Calculated properties

Crystal	Space group	System	measured	Theory	Remark	Calculated band-gap energy [eV]
Hf$_{2}$ZnCd	No. 123	-	-	HSE06	-	0.0
Li10N3Br	P-6m2	+1% biaxial strain in the (0001) plane	-	HSE06	-	2.5
HfWSe2Te2	P3m1	on the lattice of VWSe2Te2	-	HISS	-	0.0
CoSnCl$_{5}$F	No. 1	at a pressure of 2 GPa	-	PBEsol+DMFT	-	2.2
Pb$_{6}$CdSe$_{7}$	No. 139	-0.5% (110) biaxial strain	-	SCAN	-	0.7
Ba$_{2}$La$_{2}$AgAuSe$_{2}$Te$_{4}$	No. 38	-	-	HSE06	-	1.4
Cs$_{2}$SrMnBr$_{6}$	No. 164	-	-	r²SCANh	-	4.4
Cd$_{5}$S$_{2}$Se$_{3}$	No. 119	-	-	PBEsol	-	0.6
MgCdPbZnSe$_{4}$	No. 82	+1% uniaxial strain parallel to [110]	-	HSE12s	-	1.9
P$_{8}$Se$_{3}$S	No. 8	-	-	HSE06+D3(BJ)	-	0.7
CaO$_{2}$	No. 141	-	-	TASK	-	0.0
Ni$_{2}$CuGa$_{4}$	No. 139	-	-	HSE06	-	0.0
ZrScAg2Ga2	C2/m	-	-	HISS	-	0.0
Ge6SSeTe4	P3m1	-3% biaxial strain in the (0001) plane	-	LC-ωPBE	doubtful: the k-points may have missed a band edge, or a crossing of bands	3.2
ScVO$_{4}$	No. 141	cell parameters taken from DyVO$_{4}$	unstrained ScVO4 (I41/amd): optical gap 3.49 eV (77 K, lowest band of the luminescence excitation spectrum)	PBEsol	-	2.5
η-AuSn$_{4}$	No. 68	uniaxial strain ∥ [100]: +1.6%, transverse dimensions constant	-	r²SCAN+SOC	-	0.0
CeC$_{2}$	No. 139	-	band gap 0 eV (CaC2 type, metallic, no gap)	HISS	-	0.0
Ba2MnCo3Sb4	C222	-	-	PBEsol+SOC	-	0.0
SrAuP	No. 63	-	-	CAM-B3LYP	-	1.9
BaSr2CaSe4	Cmmm	+1.5% biaxial strain in the (010) plane	-	HSE06	-	2.9
InGa$_{3}$P$_{3}$Sb	No. 160	-	-	r²SCANh	-	0.5
CaAl$_{2}$Bi$_{2}$	No. 166	-	-	vdW-DF3-opt2	-	0.0
In$_{6}$P$_{2}$As$_{3}$Sb	No. 25	-	-	HISS	-	0.5
TaNb$_{3}$As$_{2}$P$_{2}$	No. 8	-3.6% (001) biaxial strain	-	HSE03+SOC	-	0.0